Task: estimate the DFT-PBEsol result for GeO$_8$Si$_2$Sn (Pmmm, no. 47) (+2% (001) biaxial strain).
Answer: cell volume per atom 10 A^3/atom

Q: What does r2SCAN+rVV10 give for Br$_2$Pb (Cmce, no. 64) (+3% (001) biaxial strain)?
A: The cell volume per atom is 37 A^3/atom.
In experiments on unstrained Br2Pb (Pnma), the volume is 30.32 Å³/atom (diffraction).

Task: estimate the DFT (LDA) result for AlCrN$_3$W (R32, no. 155).
Answer: cell volume per atom 9 A^3/atom

Task: estimate the DFT-PBEsol result for Al$_3$Co (P4/mmm, no. 123).
Answer: cell volume per atom 14 A^3/atom

Task: estimate the SevenNet-l3i5 (machine-learned potential) result for ScBi2AlO6 (R3, No. 146) (under biaxial strain of +2% in the (0001) plane).
Answer: cell volume per atom 13 A^3/atom

Q: What does rev-vdW-DF2 give for h-BN (P63/mmc) (+0.8% uniaxial strain along [1-100])?
A: The cell volume per atom is 9 A^3/atom.
Experimentally, unstrained BN (P63/mmc) has a volume of 9.04 Å³/atom (diffraction).

Q: What does PET-MAD-S 1.6+D3(BJ) (machine-learned potential) give for CdMg$_3$O$_6$Zn$_2$ (Pm, no. 6) (-1.6% [010] uniaxial strain)?
A: The cell volume per atom is 12 A^3/atom.

Q: What does DFT-PBE give for AgCuAl4 (P4/mmm)?
A: The cell volume per atom is 18 A^3/atom.